First-principles data

Bi₂AlRh₃ (#189) by rev-vdW-DF2 => V/N 20 A^3/atom
AlGa₅Ba₄O₁₂Te (#82) by r2SCAN meta-GGA => V/N 20 A^3/atom
MgScSb (#129) by r2SCAN+rVV10 => V/N 23 A^3/atom
BaTl₄S₇ (#31) by r2SCAN+rVV10 => V/N 27 A^3/atom
Mo₃AlGa₃Mn₂BeMgO₁₆ (#156) by HSE06 hybrid DFT => V/N 10 A^3/atom
AlHg₂RbTe₄ (#152) by r2SCAN meta-GGA => V/N 37 A^3/atom
NaNbO3 (Pc) by DFT (PBEsol) => V/N 12 A^3/atom; vs lab value: NaNbO3 (Pbcm): volume = 11.88 Å³/atom (diffraction)
InNaTe₂ (#122) by r2SCAN+rVV10 => V/N 37 A^3/atom; vs lab value: InNaTe2 (I4/mcm): volume = 31.53 Å³/atom (diffraction)
LiCs₃Si₄As₄Te₄ (#160) by r2SCAN meta-GGA => V/N 49 A^3/atom
Y5Bi2O6F9 (Cmc21) by r2SCAN meta-GGA => V/N 14 A^3/atom
Mo₃Zr₂Ge₄ (#14) by r2SCAN meta-GGA => V/N 17 A^3/atom
Bi₂SnCs₅P (#62) by r2SCAN+rVV10 => V/N 45 A^3/atom
TiCeN₂ (#12) by r2SCAN meta-GGA => V/N 13 A^3/atom
SnTiO₄ (#51) by r2SCAN+U => V/N 13 A^3/atom
Nb₃IrGa₂O₁₂ (#14) by r2SCAN meta-GGA => V/N 11 A^3/atom
PdPt3S4 (P42/m) by HSE06 hybrid DFT => V/N 17 A^3/atom
AgIr₂HfMg₂ (#123) by r2SCAN meta-GGA => V/N 17 A^3/atom
nitryl fluoride (#9) by r2SCAN+rVV10 => V/N 13 A^3/atom
MgNaBr₂Cl (#62) by r2SCAN meta-GGA => V/N 24 A^3/atom
HfMg₂B₆ (#65) by r2SCAN meta-GGA => V/N 10 A^3/atom
tungsten trioxide (#173) by r2SCAN+U => V/N 15 A^3/atom; vs lab value: WO3 (P21/c): volume = 13.24 Å³/atom (diffraction)
Bi₂In₂YLaSb₂ (#6) by r2SCAN+rVV10 => V/N 29 A^3/atom
BiRhMg (#62) by r2SCAN+rVV10 => V/N 21 A^3/atom
Ti₂Zr₇O₉ (#189) by r2SCAN+U => V/N 12 A^3/atom
NaBC (#194) by r2SCAN meta-GGA => V/N 9 A^3/atom
BiInPt₄Te₂ (#187) by r2SCAN meta-GGA => V/N 22 A^3/atom
Al₂Fe₂SiTe₂ (#12) by r2SCAN meta-GGA => V/N 21 A^3/atom
CuLaO₃ (#64), no spin by r2SCAN+U => V/N 14 A^3/atom; vs lab value: CuLaO3 (P4/mmm): volume = 11.59 Å³/atom (diffraction)
WVTi₂ (#216) by r2SCAN meta-GGA => V/N 16 A^3/atom
Pb₂Tl₂Te₃ (#166) by optB86b-vdW => V/N 35 A^3/atom
TiSn2O4 (Pbam) by r2SCAN+rVV10 => V/N 15 A^3/atom
Sb₈Te₉ (#164) by rev-vdW-DF2 => V/N 33 A^3/atom; vs lab value: Sb8Te9 (R-3m): volume = 31.85 Å³/atom (293 K, diffraction)